With PBE+D3(BJ), we obtain for Sn4S3Se5 in Cm (+1% biaxial strain in the (100) plane) a lattice constant a of 24.43 Å, a unit-cell edge length b of 3.817 Å, a cell length c of 6.598 Å, a crystal density of 5.406 g/cc, a mean distance to the closest neighbouring atom of 2.657 Å and a shortest bond length from Sn to its first coordination sphere of 2.601 Å.
With DFT-LDA, we obtain for ordered Hf₀.₅Zr₀.₅NiSn in R3m (+2% uniaxial strain along [0001]) a lattice constant a of 4.213 Å, a cell length c of 21.17 Å, a crystal density of 9.561 g/cc, a mean distance to the closest neighbouring atom of 2.590 Å, a shortest bond length from Ni to its first coordination sphere of 2.586 Å and a longest center-to-vertex distance in the Ni coordination polyhedron of 2.653 Å.
With DFT (PBEsol), we obtain for Nb₄VC₅ in R-3m (at 2 GPa) a lattice constant a of 3.104 Å, a cell length c of 37.77 Å, a crystal density of 7.631 g/cc, a mean distance to the closest neighbouring atom of 2.179 Å, a shortest bond length from C to its first coordination sphere of 2.118 Å and a longest center-to-vertex distance in the C coordination polyhedron of 2.219 Å.
In the lab, RbAs (P212121) shows a = 6.581, b = 6.916, c = 12.047 Å (diffraction, on the paper's own axes). Calculations on RbAs in P2₁2₁2₁ (at 3 GPa) with DFT (PBEsol) yield a lattice constant a of 6.346 Å, a unit-cell edge length b of 6.574 Å, a cell length c of 11.44 Å, a crystal density of 4.466 g/cc, a mean distance to the closest neighbouring atom of 2.864 Å and a Rb-site bond distance averaged over the first neighbor shell of 3.387 Å.
Experimentally, unstrained NbN (phase not stated) has a density of 8.4 g/cm³ (298 K). Experimentally, unstrained NbN (δ (NbN II), hexagonal, P63/mmc) has a = 2.968, c = 5.535 Å (X-ray powder diffraction). With DFT (PBEsol), we obtain for anti-NiAs-type niobium(III) nitride (+2.4% biaxial strain in the (0001) plane) a lattice constant a of 3.029 Å, a cell length c of 5.432 Å, a crystal density of 8.228 g/cc, a mean distance to the closest neighbouring atom of 2.214 Å, a shortest bond length from N to its first coordination sphere of 2.214 Å and a longest center-to-vertex distance in the N coordination polyhedron of 2.214 Å.
Measurements on AlP (F-43m) find a = 5.467 Å and a density of 2.4 g/cm³ (cubic, 300 K). With DFT (PBEsol), we obtain for zinc-blende AlP in F-43m a lattice constant a of 5.471 Å, a crystal density of 2.350 g/cc and a mean distance to the closest neighbouring atom of 2.369 Å.
With DFT (PBEsol), we obtain for Fe4PtNi5 in P2/m (-1.5% biaxial strain in the (100) plane) a lattice constant a of 6.187 Å, a unit-cell edge length b of 2.500 Å, a cell length c of 7.431 Å, a crystal density of 10.67 g/cc, a mean distance to the closest neighbouring atom of 2.439 Å and a shortest bond length from Ni to its first coordination sphere of 2.414 Å.
With DFT (PBE), we obtain for BaMnSbBi in I4/mmm a lattice constant a of 4.575 Å, a cell length c of 24.22 Å, a crystal density of 6.853 g/cc and a mean distance to the closest neighbouring atom of 3.093 Å.
Calculations on ordered BaZr₀.₅Ti₀.₅O₃ in P4/mmm (at 8 GPa) with DFT (PBEsol) yield a lattice constant a of 5.683 Å, a cell length c of 4.052 Å, a crystal density of 6.467 g/cc and a mean distance to the closest neighbouring atom of 2.148 Å.
Calculations on GeSiCSn in Pmm2 with DFT (PBE) yield a lattice constant a of 3.267 Å, a unit-cell edge length b of 4.007 Å, a cell length c of 5.640 Å, a crystal density of 5.206 g/cc and a mean distance to the closest neighbouring atom of 2.133 Å.
Measurements on Li2Te (Fm-3m) find a = 6.5 Å (fluorite, X-ray diffraction) and a density of 3.39 g/cm³ (fluorite, X-ray). With r2SCAN meta-GGA, we obtain for antifluorite dilithium telluride a lattice constant a of 6.499 Å, a crystal density of 3.423 g/cc and a mean distance to the closest neighbouring atom of 2.814 Å.
Calculations on SnSi₂CGe₂ in P3m1 with rev-vdW-DF2 yield a lattice constant a of 3.214 Å, a cell length c of 12.35 Å, a crystal density of 4.994 g/cc, a mean distance to the closest neighbouring atom of 2.242 Å, a shortest bond length from Si to its first coordination sphere of 1.908 Å and a longest center-to-vertex distance in the Si coordination polyhedron of 2.446 Å.